CoFe (P-3m1)
functional: DFT (PBEsol)
remark: doubtful
V/N: 10.2 Å3/atom
measured: CoFe (Pm-3m): volume = 11.66 Å³/atom (diffraction)

In4AsN3 (P-43m), -1.5% [001] uniaxial strain
functional: CHGNet 0.3.0 (machine-learned potential)
V/N: 19.0 Å3/atom

Sn3Ge3N8 (R3), (0001)-plane biaxial strain: -0.8%
functional: PET-MAD-S 1.6 (machine-learned potential)
V/N: 13.0 Å3/atom

Ni3Ga (Pm-3m)
functional: DFT (PBE)
V/N: 11.5 Å3/atom

InScAl2N4 (P3m1)
functional: DFT (PBE)
V/N: 12.9 Å3/atom

PtNiSi (P63/mmc)
functional: PET-OMat-S (machine-learned potential)
V/N: 12.8 Å3/atom

La3GeI5 (P-1)
functional: DFT (PBEsol)
V/N: 39.1 Å3/atom

SrLa2P2Cl2 (Cc), (001)-plane biaxial strain: -1%
functional: DFT (PBEsol)
V/N: 25.3 Å3/atom

PtCoSi4 (R-3m), at 10 GPa
functional: r2SCAN meta-GGA
V/N: 13.4 Å3/atom

Sc2InGaO6 (P-3m1)
functional: DFT (PBEsol)
V/N: 12.2 Å3/atom

ZrWMo2N4 (P-3m1), (11-20)-plane biaxial strain: -1.5%
functional: DFT (PBE)
V/N: 10.4 Å3/atom

NiO (Fm-3m), at 10 GPa
functional: DFT (PBE)
remark: doubtful
V/N: 8.6 Å3/atom
measured: NiO (Fm-3m) at ambient pressure: volume = 9.12 Å³/atom (diffraction)

HfO2 (P42/nmc), -1.5% biaxial strain in the (110) plane
functional: DFT (PBE)
V/N: 11.0 Å3/atom
measured: unstrained HfO2 (P21/c): volume = 11.53 Å³/atom (diffraction)

FeCoB2 (P21/m), +1% uniaxial strain along [100]
functional: DFT (PBE)
V/N: 7.9 Å3/atom

WMo3Te8 (Imm2), at 1.5 GPa
functional: optB88-vdW
V/N: 26.2 Å3/atom

Ga4PAs2Sb (Cm)
functional: DFT (PBEsol)
V/N: 23.4 Å3/atom

SnSiC2 (P63mc)
functional: DFT (PBE)
V/N: 13.3 Å3/atom

HfGe2SiO8 (Pmmm)
functional: DFT (PBEsol)
V/N: 9.9 Å3/atom

Y4SbO4Cl (C2/m)
functional: DFT (PBE)
V/N: 19.1 Å3/atom

AlSb (Pmmn)
functional: r2SCAN meta-GGA
V/N: 23.5 Å3/atom
measured: AlSb (F-43m): volume = 28.86 Å³/atom (diffraction)

Sn2SiGeO8 (Pmmm)
functional: rigid-ion Morse (force field)
V/N: 10.4 Å3/atom

AgLiSb2F12 (R-3m), at 5 GPa
functional: PET-MAD-S 1.6 (machine-learned potential)
V/N: 15.4 Å3/atom

ε-FeSi (P213)
functional: vdW-DF2
V/N: 11.7 Å3/atom

CaHfNi4Si4 (C2/m), +1% uniaxial strain along [100]
functional: PET-OMat-S (machine-learned potential)
V/N: 14.4 Å3/atom